sphalerite (zinc sulfide) / r2SCAN / average volume per atom 20 Å3/atom [observed: volume 19.78 Å³/atom (diffraction)]
TaCu3 (Pm-3m, No. 221), keeping the TaCo3 lattice / r2SCAN / wavenumber of the lowest-lying optical phonon at the Brillouin zone centre (negative if imaginary) 145.5 cm-1
MoPt2 (Immm) / HSEsol+SOC / average volume per atom 15 Å3/atom [observed: volume 14.77 Å³/atom (diffraction)]
CsRbCaH4 (I4mm), +3% shear strain between [100] and [001] / PET-OMAD-S (machine-learned potential) / strain energy 0.449 meV/atom / shear stress component 0.275 GPa
YMoN3 (Ama2, No. 40), ε_biax = -1.5% in the (010) plane / PET-OMat-S (machine-learned potential) / average volume per atom 15 Å3/atom
Ca3BBiO3 (P63/mmc, No. 194) / r2SCAN / density 4.330 g/cc / ⟨d_NN⟩ 2.006 angstrom / lattice parameter a 5.150 angstrom / c-axis lattice parameter 12.96 angstrom / mean bond length between the Bi site and its 8 nearest neighbours 3.307 angstrom
YHS2 (Pmn21) / r²SCAN+rVV10 / average volume per atom 21 Å3/atom
ScAgO (P4/nmm, No. 129), keeping the LuAgO lattice / PBEsol+U / mean density of states in a window of roughly ±0.2 eV centred on E_F 0.304 states/eV per atom
KLiTl2O2 (Cm) / HSE06 (remark: without LO-TO splitting) / highest phonon wavenumber at q = 0 (without LO–TO splitting) 444 cm-1
SnTi2Te6 (P-31m) / rVV10 / elastic modulus C33 36.48 GPa / elastic modulus C44 8.83 GPa / ν_H 0.371
Mg2Sc6C (Fm-3m, No. 225), keeping the Mg2Sc6O lattice / r2SCAN / mean density of states in a window of roughly ±0.2 eV centred on E_F 0.995 states/eV per atom
CaZnAsN (P4/nmm, No. 129) / BEEF-vdW / average volume per atom 18 Å3/atom